{"compound": "AsPdRh", "space_group": "No. 189", "method": "mBEEF", "remark": "doubtful: it includes the strain energy of another functional's geometry", "enthalpy of formation [eV/atom]": -0.58}
{"compound": "BiO6Sr3", "space_group": "No. 148", "method": "PBEsol", "average DOS within approximately ±0.4 eV of the Fermi level [states/eV per atom]": 1.069}
{"compound": "Mn4AuSiC2", "space_group": "P-6m2", "system": "neutral Si-on-Mn antisite (site 1 of 2), 32-atom cell, from the pure elements", "method": "PET-OMat-S (machine-learned potential)", "E_f [eV]": 2.52}
{"compound": "O6Sb2U", "space_group": "No. 12", "system": "V(O) (q = 0) (next to 1 Sb), 36 atoms/cell", "method": "rVV10", "largest displacement magnitude among host-lattice atoms [Å]": 0.359}
{"compound": "ScHf5N5", "space_group": "P-1", "system": "P substituting for N (site 2 of 3), 1 in 15", "method": "r2SCAN", "a [Å]": 4.583, "length of lattice vector b [Å]": 5.583, "c-axis length [Å]": 6.454, "average of the 6 shortest interatomic distances from the doping site [Å]": 2.420, "relative variation of the volume per atom [%]": 3.288}
{"compound": "Mo2S2SeTe", "space_group": "No. 12", "system": "ultrathin sheet, 2-layer slab", "method": "r²SCAN+D3(BJ)", "cleaving energy [J m⁻²]": 0.46}
{"compound": "GeInSbTe4", "system": "Ni(In) in a sheet, sublattice concentration 1/4", "method": "PBEsol", "remark": "doubtful", "cell spin magnetic moment [μB]": 0.985}
{"compound": "Al7La4NiPd6Pt2", "space_group": "No. 111", "system": "far configuration", "method": "HISS", "average DOS within approximately ±0.4 eV of the Fermi level [states/eV per atom]": 0.531}
{"compound": "Na2MnSnSe4", "space_group": "I-4", "system": "Cr substituting for Mn, 1 in 4", "method": "SOGGA", "remark": "doubtful: it relaxed to a cell whose proportions differ from the given one's by over 8%", "cell spin magnetic moment [μB]": 1, "maximum local spin moment [μB]": 4.109}
{"compound": "Ge2SSn2Te3", "space_group": "No. 160", "system": "V(Ge) (q = 0) (next to 3 S and 3 Te), 32-atom supercell, referenced to the pure elements", "method": "HSE06", "remark": "doubtful: it includes the strain energy of another functional's geometry", "E_f [eV]": 0.51}
{"compound": "Hg2SSe", "space_group": "No. 8", "method": "MACE-MPA-0 (machine-learned potential)", "B0 [GPa]": 43}
{"compound": "Mo2Pt5Rh2", "space_group": "No. 12", "method": "PBEsol", "average DOS within approximately ±0.2 eV of the Fermi level [states/eV per atom]": 0.866}
{"compound": "N6Zn", "space_group": "No. 1", "system": "C(N) (site 5 of 8), sublattice concentration 1/24", "method": "PET-OMat-S (machine-learned potential)", "substitution energy [eV]": 2.03}
{"compound": "K4CdBr6", "space_group": "R-3c", "system": "neutral K vacancy (6-fold site), 44-atom cell", "method": "LDA", "theoretical max. energy gap near EF [eV]": 3.164, "theoretical energy of the lowest unoccupied state relative to the highest occupied state [eV]": 0.000}
{"compound": "GeHf2", "space_group": "No. 140", "system": "Al(Ge), sublattice concentration 1/8", "method": "PBEsol", "average DOS within approximately ±0.4 eV of the Fermi level [states/eV per atom]": 0.518}
{"compound": "Al8Cu3Ru", "space_group": "No. 21", "system": "V(Cu) (q = 0) (site 3 of 3), 36-atom supercell, referenced to the pure elements", "method": "SevenNet-0 (machine-learned potential)", "remark": "doubtful: it relaxed to a cell whose proportions differ from the given one's by over 8%", "E_f [eV]": 0.61}
{"compound": "Au4V", "space_group": "No. 69", "system": "v(Au) (q = 0) (next to 12 Au), 30-atom simulation cell, V-rich chemical potentials", "method": "PBEsol", "E_f [eV]": 0.65}
{"compound": "AsMn3", "space_group": "No. 11", "method": "r²SCAN+rVV10", "maximum local spin moment [μB]": 4.048}
{"compound": "Co2CuAl2", "space_group": "I4/mmm", "system": "(110) surface, 6.0 Å film", "method": "PBEsol", "mean NN distance [Å]": 2.402, "extent of the slab's atomic coordinates along the surface normal [Å]": 4.274, "shortest interatomic distance d_min [Å]": 2.308}
{"compound": "LaNiO3", "space_group": "R-3c", "system": "(11-20) surface, 8.1 Å film", "method": "r2SCAN", "average DOS within approximately ±0.2 eV of the Fermi level [states/eV per atom]": 0.178, "spin polarization near the Fermi level [%]": 52.80, "maximum local spin moment [μB]": 1.034}
{"compound": "zinc blende CdSe", "experiment": "CdSe (P63mc): volume = 28.05 Å³/atom (diffraction)", "method": "PET-OMat-S (machine-learned potential)", "average volume per atom [Å^3/atom]": 29.9}
{"compound": "Ni2SnZr2(100) slab", "space_group": "No. 136", "system": "14.0 Å thick layer", "method": "r²SCAN+rVV10", "remark": "doubtful: it includes the strain energy of another functional's geometry", "E_surf [J m⁻²]": 2.24}
{"compound": "AsIn5P4(100) slab", "space_group": "No. 82", "system": "4.7 Å thick layer", "method": "r2SCAN", "theoretical band gap [eV]": 0.00}
{"compound": "Ti4Rh4As3P", "space_group": "P-43m", "method": "PBEsol", "polycrystalline transverse sound velocity [km s⁻¹]": 2.889, "Debye temperature derived from elastic moduli [K]": 381.8, "hole effective mass (harmonic mean over directions) [m0]": 0.593}